First-principles data

1. w-boron nitride, biaxially strained by -2.4% in the (10-10) plane: PBE cell volume per atom 5.7 Å^3/atom; vs lab value: unstrained BN (F-43m): volume = 5.91 Å³/atom (diffraction)
2. ZrNbC2 (P4/nmm), 2 + 2 superlattice: MACE-MPA-0 (machine-learned potential) cell volume per atom 12.3 Å^3/atom
3. LiTlO2 (I41/amd, tetragonal): rev-vdW-DF2 cell volume per atom 12.4 Å^3/atom
4. InAl2As3 (P3m1, trigonal): PBEsol cell volume per atom 24.6 Å^3/atom
5. strontium hexaboride (Pm-3m, cubic): PET-OMAD-S (machine-learned potential) cell volume per atom 10.4 Å^3/atom
6. aluminum, at 6 GPa: MEAM (force field) cell volume per atom 15.5 Å^3/atom; vs lab value: Al (Fm-3m) at ambient pressure: volume = 16.60 Å³/atom (diffraction)
7. D03 Ta3W (Fm-3m, cubic): PBEsol cell volume per atom 17.1 Å^3/atom
8. RbYS2 (R-3m, rhombohedral): PET-OMAD-S (machine-learned potential) cell volume per atom 26.4 Å^3/atom; vs lab value: volume = 26.95 Å³/atom (302 K, diffraction)
9. osmium (P63/mmc, hexagonal): r2SCAN+rVV10 cell volume per atom 14.0 Å^3/atom; vs lab value: volume = 13.98 Å³/atom (diffraction)
10. Ti2AlN (P63/mmc, hexagonal), biaxially strained by -2.4% in the (0001) plane: WC cell volume per atom 12.5 Å^3/atom
11. perovskite potassium magnesium fluoride, at 6 GPa: PET-OMat-S (machine-learned potential) cell volume per atom 12.3 Å^3/atom; vs lab value: KMgF3 (Pm-3m) at ambient pressure: volume = 12.67 Å³/atom (diffraction)
12. PtCu2 (Fd-3m): EAM (force field) cell volume per atom 12.2 Å^3/atom